DFT results

Al3B2P5 in R3m, no. 160 by r2SCAN+rVV10 -> calculated lowest direct band-gap energy E_dir 1.613 eV
GaBP2 in P3m1 by HSE -> calculated lowest direct band-gap energy E_dir 1.840 eV
cubic ZrO2 in Fm-3m, no. 225 by HSE -> calculated lowest direct band-gap energy E_dir 5.395 eV; vs observed: ZrO2 (monoclinic, P21/c): smallest direct gap 5.3 eV (electron energy loss spectroscopy)
SrMgS2O8 in P-3m1, on the lattice of CaMgS2O8 by HSE -> calculated lowest direct band-gap energy E_dir 8.143 eV
Al8NP7 in P-4m2, no. 115, at 6 GPa by TPSSh -> calculated lowest direct band-gap energy E_dir 1.490 eV
LaAg5Ba2Se5S in Cm, no. 8, under biaxial strain of -0.5% in the (010) plane by r2SCAN50 -> calculated lowest direct band-gap energy E_dir 4.678 eV
Al4In2P5As in P3m1, no. 156, same cell size and shape as Ga2Al4P5As by DD-RSH-CAM -> calculated lowest direct band-gap energy E_dir 2.913 eV
TlNaS in P4/nmm, no. 129, same cell size and shape as AgTlS by HSE -> calculated lowest direct band-gap energy E_dir 2.214 eV
Ga3BN2P2 in P-4m2, on the lattice of Al3BN2P2 by sX-LDA -> calculated lowest direct band-gap energy E_dir 0.748 eV
Cs2Cd2SnTe4 in C2/m, -3% uniaxial strain along [100] by HSE -> calculated lowest direct band-gap energy E_dir 2.118 eV
PbCaSe2 in R-3m, no. 166 by RS-DDH -> calculated lowest direct band-gap energy E_dir 1.996 eV
Y2S3 in Fddd, no. 70 by HISS -> calculated lowest direct band-gap energy E_dir 3.176 eV; vs observed: Y2S3 (monoclinic, P21/m): band gap 2.58 eV
Al3GaYN5 in Imm2, no. 44 by HSE -> calculated lowest direct band-gap energy E_dir 3.285 eV
AuSbS2 in Pnma, no. 62 by r2SCAN+D3(BJ)-ATM -> calculated lowest direct band-gap energy E_dir 0.938 eV
Cd3S2Te in Imm2, no. 44 by GW (G0W0 from r2SCAN) -> calculated lowest direct band-gap energy E_dir 1.552 eV
Mg3Zn3S2Se4 in Cm by HSE -> calculated lowest direct band-gap energy E_dir 3.055 eV